DFT results

| formula | symmetry | system | method | volume [Å³ per atom] | measured |
|---|---|---|---|---|---|
| hcp Re | P63/mmc | at 2.5 GPa | r²SCAN | 14.6 | Re (P63/mmc) at ambient pressure: volume = 14.71 Å³/atom (diffraction) |
| Hf2CP | R-3m | - | PBEsol | 14.7 | - |
| antifluorite dimagnesium silicide | - | uniaxial strain ε = -1.2% along [111] | PBEsol | 20.9 | unstrained Mg2Si (Fm-3m): volume = 21.34 Å³/atom (diffraction) |
| cubic antiperovskite Ca3NSb | - | uniaxial strain ε = +1.2% along [001] | PBE+D3 | 22.6 | unstrained Ca3NSb (Pm-3m): volume = 22.87 Å³/atom (diffraction) |
| half-Heusler lithium zinc arsenide | F-43m | - | PET-MAD-S 1.6+D3(BJ) (machine-learned potential) | 16.7 | - |
| CaAl2Ga2 | P-3m1 | - | AM05 | 22.0 | CaAl2Ga2 (I4/mmm): volume = 20.16 Å³/atom (diffraction) |
| TiTaC2 | P4/mmm | - | PBEsol | 10.5 | - |
| rock-salt scandium(III) nitride | Fm-3m | (001) in-plane biaxial strain of +2.25% | SevenNet-l3i5 (machine-learned potential) | 11.8 | unstrained ScN (Fm-3m): volume = 10.94 Å³/atom (diffraction) |
| fluoroperovskite caesium calcium fluoride | - | at a pressure of 4 GPa | PBEsol | 17.1 | - |
| cubic Laves phase ZrW2 | - | (110) in-plane biaxial strain of +0.5% | EAM (force field) | 18.6 | unstrained ZrW2 (Fd-3m): volume = 18.36 Å³/atom (diffraction) |
| fluorite-type plumbous fluoride | - | at a pressure of 5 GPa | r²SCAN | 16.3 | PbF2 (Fm-3m) at ambient pressure: volume = 17.38 Å³/atom (diffraction) |
| CsCl-type CaTl | - | - | PBEsol | 27.7 | volume = 28.47 Å³/atom (diffraction) |